Cs2DyCl5 (Pnma): calculated and measured properties

Volume. Measurements give 34.08 Å³/atom (diffraction). Calculations give 32.76 Å³/atom with r2SCAN+rVV10.